Computed values

tetragonal Pd3Ni3GeSi5 [P4mm, #99] | PET-OMat-S (machine-learned potential) | arithmetic mean of the Voigt and Reuss shear moduli: 51.83 GPa | Hill-averaged Young's modulus: 139.6 GPa | C11: 168.7 GPa | C12: 146.8 GPa | C13: 116.1 GPa | C33: 291.0 GPa
Li3PSe4 [I-42m] | LDA | formation enthalpy: -0.7 eV atom⁻¹
orthorhombic HfSiO4 [Cmmm, #65] | r2SCAN | Debye temperature derived from elastic moduli: 680.7 K
tetragonal Ta2Co2AlSb [I-42d, #122] | HSE06 | computed band gap: 1.4 eV
orthorhombic MnFeCo2Ni4 [Pmm2, #25], constrained to the MnFePd2Ni4 lattice | r2SCAN | magnetic moment: 1.7 μ_B/atom
Sr3LiPd3 [Cmcm], +5.4% shear strain between [010] and [100] | PBEsol | density of states N(E) averaged over approximately EF ± 0.4 eV: 0.423 states/eV per atom | strain energy: 5.271 meV per atom | shear stress: 1.274 GPa
hexagonal VPd3 [P63/mmc, #194] | HISS | magnetic moment: 0.0 μ_B/atom
hexagonal HfNiAl [P-62m, #189], -3.6% [1-100] uniaxial strain | r2SCAN | volume per atom: 15 A^3/atom
monoclinic K2Li2HfS4 [C2/m, #12], constrained to the K2Li2HfSe4 lattice | PBEsol | bulk elastic modulus: 20 GPa
trigonal Rh4NiPt5 [P3m1, #156] | r2SCAN | crystallographic density Dx: 16.48 g cm⁻³ | mean nearest-neighbour distance: 2.675 Å | a-axis length: 2.746 Å | lattice constant c: 22.30 Å | mean distance between the platinum site and the 12 closest atoms: 2.769 Å
cubic Pd7Pb [Fm-3m, #225] | r2SCAN+SOC | density of states N(E) averaged over approximately EF ± 0.2 eV: 1.144 states/eV per atom
cubic Lu3InC [Pm-3m, #221], (110) plane strained biaxially by +1.6% | BLYP | density of states N(E) averaged over approximately EF ± 0.2 eV: 0.150 states/eV per atom | strain energy: 6.410 meV per atom | average in-plane normal stress (+ tensile, − compressive): 2.744 GPa
tetragonal KLiCrO4 [I-4, #82], (001) plane strained biaxially by -1% | MGGAC (remark: doubtful) | direction-averaged hole mass mh (harmonic mean): 5.732 m_0
tetragonal HfRh6Sn [P4/mmm, #123] | M06-SX | computed band gap: 0.0 eV
trigonal BaRhSeO6 [P312, #149], constrained to the BaRhTeO6 lattice | PBEsol+DMFT | largest local d moment surviving at long times in the paramagnet: 0.790 Bohr magnetons | maximum equal-time d-shell moment: 1.426 Bohr magnetons
monoclinic Ba5BiPO2 [Cm, #8] | rMS-RPBEl (remark: doubtful: it includes the strain energy of another functional's geometry) | formation enthalpy: -1.6 eV atom⁻¹
BiTlF6 [Fm-3m] | HLE17 | direction-averaged hole mass mh (harmonic mean): 0.921 m_0
tetragonal MgZrRuRh [P-42m, #111] | BEEF-vdW | density of states N(E) averaged over approximately EF ± 0.4 eV: 0.518 states/eV per atom
cubic Cs2CoF6 [Fm-3m, #225] | PBEsol | magnetic moment: 0.1 μ_B/atom
hexagonal YZnAl [P63/mmc, #194], -3.6% biaxial strain parallel to (0001), zero out-of-plane strain | LDA (remark: doubtful: the average over energy may be far from the value at the Fermi level itself, and can even change the other way) | density of states N(E) averaged over approximately EF ± 0.2 eV: 0.584 states/eV per atom
tetragonal Li2MnCl4 [I-42m, #121], (001) plane strained biaxially by +1.6% | LDA | volume per atom: 21 A^3/atom
hexagonal Ni7Si [P-6m2, #187] | PBEsol | formation enthalpy: -0.2 eV atom⁻¹
monoclinic ZrTi2PtSi4 [Pm, #6] | optPBE-vdW | density of states N(E) averaged over approximately EF ± 0.2 eV: 0.510 states/eV per atom
W2TaSe4Te2 [P3m1], on the lattice of W2VSe4Te2 | rVV10 | computed band gap: 0.0 eV
rhombohedral ordered ScIn0.5Ga0.5O3 [R3, #146], +0.75% [11-20] uniaxial strain | PBEsol | effective mass of electrons: 0.42 m_0
orthorhombic Ag2TiSe3 [Cmc21, #36] | HSE06 | computed lowest direct bandgap: 1.014 eV
rhombohedral As2S2Se [R3m, #160] | vdW-DF | effective mass of electrons: 0.18 m_0
orthorhombic TaW7 [Immm, #71] | EAM (force field) | bulk elastic modulus: 293 GPa
tetragonal LaPt3B [P4mm, #99] | HSE06 | C33: 258.0 GPa | C44: 55.29 GPa | isotropic Poisson ratio (VRH): 0.337 | vL (polycrystal): 4.239 km/s | isotropic aggregate VS: 2.104 km/s | Debye temperature derived from elastic moduli: 275.4 K
tetragonal NaInSe2 [I-42d, #122] | HSE06 | computed lowest direct bandgap: 2.428 eV | direction-averaged hole mass mh (harmonic mean): 0.577 m_0
tetragonal Ta2Ir5RuAl4 [I4/mmm, #139] | HISS | computed band gap: 0.0 eV
LaP2 [Fm-3m] | rSCAN | volume per atom: 27 A^3/atom [observed: LaP2 (Cc): volume 22.77 Å³/atom (diffraction)]